{"formula": "O7 P2 Te1", "sg": "Cc", "xc": "DD-r²SCANH with spin-orbit coupling", "calculated bandgap energy [eV]": 6.5}
{"formula": "Ca1 Fe1 N2", "sg": "P-1", "xc": "DFT (r2SCAN)", "maximum on-site magnetic moment [μ_B]": 2.81, "saturation magnetization [T]": 0.00, "magnetic energy difference ΔE = E_other − E_FM (lowest-energy other order) [meV per magnetic atom]": -312}
{"formula": "Ba2 O6 Sc1 U1", "sg": "Fm-3m", "xc": "DFT (PBE)", "maximum on-site magnetic moment [μ_B]": 0.84, "saturation magnetization [T]": 0.07, "magnetic energy difference ΔE = E_other − E_FM (lowest-energy other order) [meV per magnetic atom]": 0.0}
{"formula": "S1 Ti1", "sg": "P-6m2", "xc": "DFT (r2SCAN)", "D_calc [g/cc]": 4.47, "signed distance to the hull of all other phases (positive above) [meV/atom]": -124, "cohesive energy per atom [eV atom⁻¹]": 5.47, "total DOS at the Fermi energy [per eV per atom]": 0.15, "experiment": "S1 Ti1 (rhombohedral, high temperature form): density = 4.5 g/cm³"}
{"formula": "Ba1 F4 Zn1", "sg": "Cmc2_1", "xc": "r²SCAN+rVV10", "shear modulus G [GPa]": 29, "Young's modulus [GPa]": 75}
{"formula": "α-GeSe", "sg": "Pnma", "xc": "r²SCAN+rVV10", "mean atomic volume [Å^3/atom]": 23, "experiment": "volume = 22.57 Å³/atom (diffraction)"}
{"formula": "FeCl3", "sg": "Im-3", "xc": "r²SCAN+U+rVV10", "formation energy from the elements [eV atom⁻¹]": -0.9, "experiment": "FeCl3 (R-3): formation enthalpy = -399.49 kJ/mol (298.15 K)"}
{"formula": "tetragonal TlInSe2", "sg": "I4/mcm", "xc": "hybrid DFT (HSE06)", "calculated direct gap E_g^dir [eV]": 1.13, "experiment": "smallest direct gap = 1.36 eV (TlSe type, single crystal, forbidden direct transition fit, optical absorption)"}
{"formula": "Nb6 Ti2 Zr1", "sg": "P-3m1", "xc": "DFT (PBE)", "D_calc [g/cc]": 7.47, "signed distance to the hull of all other phases (positive above) [meV/atom]": 26, "cohesive energy per atom [eV atom⁻¹]": 6.50, "total DOS at the Fermi energy [per eV per atom]": 1.37}
{"formula": "La1 N1 Rh1", "sg": "P4/mmm", "xc": "DFT (r2SCAN)", "formation energy from the elements [eV atom⁻¹]": -1.0}
{"formula": "K2 Nb1 O6 Ru1", "sg": "Fmm2", "xc": "DFT (r2SCAN)", "formation energy from the elements [eV atom⁻¹]": -2.0}
{"formula": "Cl3 S4 Sb1 V2", "sg": "P3", "xc": "DFT (r2SCAN)", "formation energy from the elements [eV atom⁻¹]": -1.0}